DFT results

Task: estimate the PET-MAD-S 1.6 (machine-learned potential) result for La4 Pb1 Rh4 Si3 in I4mm, no. 107.
Answer: C44 30.66 GPa, Voigt-Reuss-Hill Poisson ratio ν_VRH 0.273, speed of sound (longitudinal, polycrystalline) 3.434 km s⁻¹, S-wave velocity of the polycrystalline material 1.919 km s⁻¹ and θ_D from elastic constants 225.1 K

Q: What does HSE06 give for La1 Na1 S1 Se2 Sr1 in Cmcm, no. 63?
A: The calculated E_gap is 2.55 eV.

Q: What does HSE06+BSE give for CsK2YNb2O8 in P-3m1?
A: The exciton binding energy (lowest direct state) is 1.697 eV, the lowest optically allowed excitonic transition energy is 4.404 eV and the refractive index at 589 nm including excitonic effects is 1.883.

Q: What does PBEsol give for ordered PbSe₀.₅Te₀.₅ in Pmm2, no. 25 (uniaxial ε_[010] = +2.4%, ε_⊥ = 0)?
A: The lowest ω_opt(Γ) (< 0 if imaginary) is -50.82 cm^-1.

Q: What does N12-SX give for B2 CoGa (biaxially strained by +3% in the (111) plane)?
A: The calculated E_gap is 0.00 eV.

Task: estimate the optB88-vdW result for Ba2 Ir1 O4 in I4/mmm, no. 139.
Answer: calculated E_gap 0.00 eV
Measurements on Ba2 Ir1 O4 (I4/mmm) find a band gap of 0.11 eV (film, 295 K, optical absorption edge).

Q: What does PBEsol give for Li2 O3 Ti1 in Cmmm, no. 65?
A: The largest normal-mode wavenumber at the simulation cell's Brillouin-zone center is 692.5 cm^-1.

Q: What does r²SCAN give for Au1 In2 Pd1 in Fm3̄m, no. 225?
A: The ρ_calc is 11.82 g/cm3, the average distance from each atom to its closest neighbor is 2.897 Å, the lattice parameter a is 6.690 Å and the mean distance d_avg of the 8 nearest atoms from the Au site is 2.897 Å.

Task: estimate the r²SCAN result for B3 Ru2 in P6₃/mmc, no. 194.
Answer: ρ_ab (phonon-limited, 300 K) 4.366 μΩ-cm, phonon-limited resistivity along the c axis at room temperature 8.545 μΩ-cm, electron-phonon mass enhancement parameter λ 0.132 and electron mean free path at room temperature 30.48 nm

Task: estimate the HSE06 result for Cs2 K2 Sb2 Zn1 in R3̄m, no. 166.
Answer: atomic volume 48.3 Å^3/atom

Task: estimate the PBEsol result for Lu2 Nb1 O8 Ta1 in I4̄, no. 82.
Answer: reciprocal of the direction-averaged inverse hole effective mass 1.902 m0 and largest normal-mode wavenumber at the simulation cell's Brillouin-zone center 797.2 cm^-1

Q: What does DD-r2SCANH give for As1 B2 P1 in P4̄m2, no. 115?
A: The calculated direct band gap is 2.078 eV.

Q: What does rVV10 give for Cl6 Pt1 S2 in P1̄, no. 2 (at a pressure of 6 GPa)?
A: The calculated E_gap is 1.46 eV.

Q: What does HISS give for Pt3 S2 in R32, no. 155?
A: The density of electronic states g(E) within roughly 0.2 eV on either side of the Fermi level is 0.268 states/eV per atom, the C11 is 237.5 GPa, the C12 is 146.2 GPa, the C13 is 104.0 GPa, the C33 is 314.1 GPa and the C44 is -17.78 GPa.

Task: estimate the HISS result for Ge1 Sb1 Zr1 in P4/nmm, no. 129 (uniaxial ε_[001] = +2%, ε_⊥ = 0).
Answer: density of electronic states g(E) within roughly 0.2 eV on either side of the Fermi level 0.275 states/eV per atom, strain energy 5.880 meV atom⁻¹ and σ (uniaxial, tension positive) 4.521 GPa

Task: estimate the optB88-vdW result for Ba1 C2 in C2/c, no. 15.
Answer: atomic volume 23.0 Å^3/atom

Q: What does PET-OMAD-S (machine-learned potential) give for LaScPt2Zn in I-4m2?
A: The atomic volume is 20.4 Å^3/atom.

Task: estimate the r²SCAN result for MgHfN2 in R-3m (at 2.5 GPa) (remark: without LO-TO splitting).
Answer: highest phonon wavenumber at q = 0 (without LO–TO splitting) 676 cm^-1

Q: What does HSE06 give for ordered Al₀.₂₅In₀.₇₅N in P4̄3m, no. 215 (cell parameters taken from ScIn₃N₄)?
A: The lowest ω_opt(Γ) (< 0 if imaginary) is 126.6 cm^-1.

Q: What does MACE-MPA-0+D3(BJ) (machine-learned potential) give for H in I4/mmm, no. 139 (at a pressure of 1 GPa)?
A: The atomic volume is 9.5 Å^3/atom.

Task: estimate the PET-MAD-S 1.6 (machine-learned potential) result for smithsonite (ZnCO₃) (at a pressure of 4.5 GPa).
Answer: mean phonon thermal conductivity κ_ph at a temperature of 300 K 6.971 W m-1 K-1, κ_ph(300 K) perpendicular to the c axis 6.696 W m-1 K-1, c-axis κ_lat at room temperature 7.522 W m-1 K-1 and average lattice thermal conductivity of the isotopically pure crystal at room temperature 7.099 W m-1 K-1
Experimentally, ZnCO3 (R-3c) has a thermal conductivity of 3.47 W/(m K) (polycrystal, 308 K, Birch-type apparatus on machined disks). Experimentally, ZnCO3 (R-3c) at ambient pressure has a thermal conductivity of 3.43 W/(m K) (polycrystal, 97% dense, 308 K, steady state).

Q: What does PBEsol+DMFT give for Ni6TaSb in Cmmm?
A: The calculated E_gap is 0.00 eV.

Task: estimate the PBEsol result for C1 Hf1 Mo1 N1 in P6̄, no. 174.
Answer: calculated E_gap 0.00 eV

Task: estimate the PBEsol result for C1 O1 Ru2 in I4₁/amd, no. 141.
Answer: lowest ω_opt(Γ) (< 0 if imaginary) -232.1 cm^-1